First-principles data

With DFT-HSE06, we obtain for MgBeZnTe3 (space group No. 156) a ΔEf of -0.7 eV per atom.
Calculations on Pb3ZnSTe3 (space group No. 160) with GW (G₀W₀@HSE06) yield a calculated electronic band gap of 1.4 eV.
With rVV10, we obtain for ScLa2Al2 (space group No. 65) a density of states N(E) averaged over approximately EF ± 0.2 eV of 1.236 states/eV per atom.
Calculations on Rh3ZnGa2 (space group No. 123) with PET-OMat-S (machine-learned potential) yield a mean atomic volume of 14 A^3/atom.
Experimentally, unstrained HgSe (F-43m) has a volume of 28.07 Å³/atom (diffraction). With r2SCAN+rVV10, we obtain for zinc-blende HgSe (space group F-43m) (-1% uniaxial strain along [111]) a mean atomic volume of 29 A^3/atom.
Calculations on MgCuIn (space group No. 216) with PET-OMAD-S (machine-learned potential) yield a longitudinal wave speed cL in a polycrystal of 3.896 km s⁻¹, a polycrystalline transverse sound velocity of 1.889 km s⁻¹ and a Debye temperature from elastic constants of 233.7 K.
Calculations on trirutile MgTa2O6 ((001) biaxial strain, ε = -3%) with DFT-r2SCAN yield an out-of-plane strain ε⊥ for the (001) orientation of 2.057 %.
With DFT-r2SCAN, we obtain for Ag3Au (space group No. 194) a ΔEf of -0.1 eV per atom.
Calculations on Mg2Ni4AsP3 (space group No. 38) (shear strain of +5.4% between the [100] and [001] directions) with DFT-HSE06 yield a density of states N(E) averaged over approximately EF ± 0.2 eV of 0.293 states/eV per atom, an E_strain of 3.221 meV/atom and a σ_shear of 1.457 GPa.
With DFT-HSE06, we obtain for In3GaAlN5 (space group No. 160) ((10-10) biaxial strain, ε = -3%) a mean atomic volume of 13 A^3/atom.
Calculations on PbCl4 (space group No. 121) (P = 6 GPa) with HSE06+D3 (remark: without LO-TO splitting) yield a top zone-centre optical mode of 371 cm⁻¹.
Calculations on Hf2Al (space group No. 194) (keeping the Nb2Al lattice) with DFT-PBEsol yield a bulk resistivity at room temperature of 34 μΩ·cm.
Calculations on CsClF6 (space group No. 166) with PET-MAD-S 1.6+D3(BJ) (machine-learned potential) yield a mean atomic volume of 17 A^3/atom.
With HISS, we obtain for Sr2CoAuP2 (space group No. 187) (remark: doubtful: the run may have ended in a false, metastable or unconverged electronic or spin state) a calculated electronic band gap of 0.2 eV.
Calculations on Ca2MnAg3Ge4 (space group C222) with DFT-r2SCAN yield an average bond length from Mn to its 4 closest atoms of 2.557 angstrom.
Calculations on antiperovskite Mn3ZnN (space group Pm-3m) with mBEEF yield a calculated electronic band gap of 0.0 eV.
Calculations on ScInAl2N4 (space group No. 82) with DFT-r2SCAN (remark: without LO-TO splitting) yield a top zone-centre optical mode of 691 cm⁻¹.
Calculations on TiP-type ZrAs (space group P63/mmc) (+1.8% shear strain between [11-20] and [0001]) with HSE12 yield a density of states N(E) averaged over approximately EF ± 0.2 eV of 0.231 states/eV per atom.
With DFT-HSE06, we obtain for SnY3C (space group Pm-3m) (remark: doubtful: it includes the strain energy of another functional's geometry) a ΔEf of -0.8 eV per atom.
Calculations on RuAu (space group No. 70) with PBEsol+SOC yield a density of states N(E) averaged over approximately EF ± 0.4 eV of 1.085 states/eV per atom.
Calculations on TaNbTi (space group No. 74) (keeping the TaNbMn lattice) with PBEsol+SOC yield a density of states N(E) averaged over approximately EF ± 0.2 eV of 1.212 states/eV per atom.
Calculations on Rb3K3Te2SSe3 (space group No. 146) with r2SCAN+D3(BJ)-ATM (remark: doubtful) yield a static dielectric constant ε0 of 6.
With MACE-MPA-0 (machine-learned potential), we obtain for CaZnO2 (space group P3121) a c44 of 26.51 GPa, a Poisson's ratio (Hill) of 0.394, a longitudinal wave speed cL in a polycrystal of 5.652 km s⁻¹, a polycrystalline transverse sound velocity of 2.362 km s⁻¹ and a Debye temperature from elastic constants of 326.9 K.
With DFT-r2SCAN, we obtain for HfNb3Ru2Zn2 (space group No. 107) a ΔEf of -0.2 eV per atom.
Calculations on Cu2ZnPbO4 (space group No. 12) with DFT-PBEsol yield a wavenumber of the lowest-lying optical phonon at the Brillouin zone centre (negative if imaginary) of 71.48 cm⁻¹.
With DFT-PBEsol, we obtain for Sc5In3N8 (space group Immm) (remark: doubtful) a static dielectric constant ε0 of 48.
Calculations on LiScAgAl (space group No. 216) with DFT (LDA) yield a ΔEf of -0.4 eV per atom.
With DFT-HSE06, we obtain for Ti5Al2 (space group C2/m) (at 3 GPa) a density of states N(E) averaged over approximately EF ± 0.2 eV of 0.579 states/eV per atom.
With DFT-HSE06, we obtain for Ni5AuSn6 (space group R-3) (-0.75% biaxial strain in the (0001) plane) a mean atomic volume of 18 A^3/atom.
Calculations on CaCo2Si2N (space group No. 139) with DFT-PBEsol yield a mean atomic volume of 13 A^3/atom.
With LAK, we obtain for PdAuIn4 (space group P4/mmm) a density of states N(E) averaged over approximately EF ± 0.2 eV of 0.308 states/eV per atom.
With DFT (LDA), we obtain for Al2SeSI2 (space group No. 2) (remark: doubtful: it relaxed to a cell whose proportions differ from the given one's by over 8%) a hole conductivity effective mass (directional harmonic mean) of 0.728 m₀, a VRH shear modulus G of 7.99 GPa, a Young's modulus E in the Hill approximation of 20.58 GPa and a Poisson's ratio (Hill) of 0.287.